DFT results

cubic perovskite CaNiH₃
functional: r2SCAN
modulus of elasticity in shear: 60 GPa
E-modulus: 151 GPa

K₂HgCd₃Te₅ in P1̄, No. 2
functional: r2SCAN
modulus of elasticity in shear: 7 GPa
E-modulus: 18 GPa

ordered Zr₀.₅Ti₀.₅N in R3̄m, No. 166
functional: r2SCAN
modulus of elasticity in shear: 167 GPa
E-modulus: 415 GPa

Y₂Mo₃O₁₂ in P1̄, No. 2
functional: r2SCAN
modulus of elasticity in shear: 34 GPa
E-modulus: 89 GPa

YCo₂Ge in Pnma, No. 62
functional: r2SCAN
modulus of elasticity in shear: 35 GPa
E-modulus: 94 GPa

Y₂Cu₂O₅ in Pmmn, No. 59
functional: r2SCAN+U
modulus of elasticity in shear: 51 GPa
E-modulus: 134 GPa

AcVO4 in P21/c
functional: r2SCAN+U
modulus of elasticity in shear: 41 GPa
E-modulus: 109 GPa

SrLa2B15H2 in I4/mmm
functional: r2SCAN
modulus of elasticity in shear: 103 GPa
E-modulus: 242 GPa

Ti4Be2C5 in P-3m1
functional: r2SCAN
modulus of elasticity in shear: 209 GPa
E-modulus: 490 GPa

Ti₂V₂W₂Zn in I4/mmm, No. 139
functional: r2SCAN
modulus of elasticity in shear: 37 GPa
E-modulus: 104 GPa

chalcopyrite LiInS₂
functional: r2SCAN
modulus of elasticity in shear: 18 GPa
E-modulus: 47 GPa

ordered Hf₀.₅Zr₀.₅As in R3̄m, No. 166
functional: r2SCAN
modulus of elasticity in shear: 68 GPa
E-modulus: 173 GPa

LiInAlGeSb in R3m, No. 160
functional: r2SCAN+rVV10
modulus of elasticity in shear: 34 GPa
E-modulus: 84 GPa

NaAlSi₂O₆ jadeite
functional: r2SCAN
modulus of elasticity in shear: 88 GPa
E-modulus: 219 GPa
lab value: shear modulus 85 GPa (single crystal, single-crystal sound velocities)

Fe₂Co in P3̄m1, No. 164
functional: r2SCAN
modulus of elasticity in shear: 114 GPa
E-modulus: 287 GPa

β-FeSO₄
functional: r2SCAN+U
modulus of elasticity in shear: 40 GPa
E-modulus: 102 GPa